- MoN6V5 in P-6m2: PBE average DOS within approximately ±0.4 eV of the Fermi level 0.261 states/eV per atom
- Fe3GaC in Pm-3m, spins ferromagnetic: PBEsol average DOS within approximately ±0.4 eV of the Fermi level 0.949 states/eV per atom, spin polarization near the Fermi level -40.23 %, maximum local spin moment 1.090 Bohr magnetons
- ordered W0.5Mo0.5N in P-6m2, ordered, space group P-6m2, 6% unlike pairs: PBE average DOS within approximately ±0.4 eV of the Fermi level 0.459 states/eV per atom
- AlFe4LiSe8 in F-43m, at the lattice parameters of LiAlCo4Se8: r²SCAN average DOS within approximately ±0.4 eV of the Fermi level 0.563 states/eV per atom, spin polarization near the Fermi level 6.94 %, maximum local spin moment 2.554 Bohr magnetons
- WMoSe6 in Cmmm: PBE average DOS within approximately ±0.4 eV of the Fermi level 0.793 states/eV per atom
- C2Ge2PbSi3 in Pm: PBEsol average DOS within approximately ±0.4 eV of the Fermi level 0.207 states/eV per atom
- IrPdSi2 in Pmm2: PBE average DOS within approximately ±0.4 eV of the Fermi level 0.308 states/eV per atom
- AlB5N5P in P3m1: optB88-vdW average DOS within approximately ±0.4 eV of the Fermi level 0.133 states/eV per atom
- HfS4V in P-6m2, nonmagnetic calculation: PBE+D3(BJ) average DOS within approximately ±0.4 eV of the Fermi level 0.508 states/eV per atom, ΔE with respect to the FM-initialized state 52.26 meV per V atom
- Al2As3Ga3InN3 in P31m, at the lattice parameters of Al2InGa3N3P3: r²SCAN average DOS within approximately ±0.4 eV of the Fermi level 0.128 states/eV per atom
- HgPd5 in P3m1: r2SCAN+rVV10 (remark: doubtful) average DOS within approximately ±0.4 eV of the Fermi level 1.175 states/eV per atom
- LaMnSi in P4/nmm, moments aligned ferromagnetically: r²SCAN average DOS within approximately ±0.4 eV of the Fermi level 0.664 states/eV per atom, spin polarization near the Fermi level -53.59 %, maximum local spin moment 2.238 Bohr magnetons; vs experimental value: LaMnSi (P4/nmm): ordered moment = 3.27 μB (powder, for Mn, 1.4 K, neutron diffraction)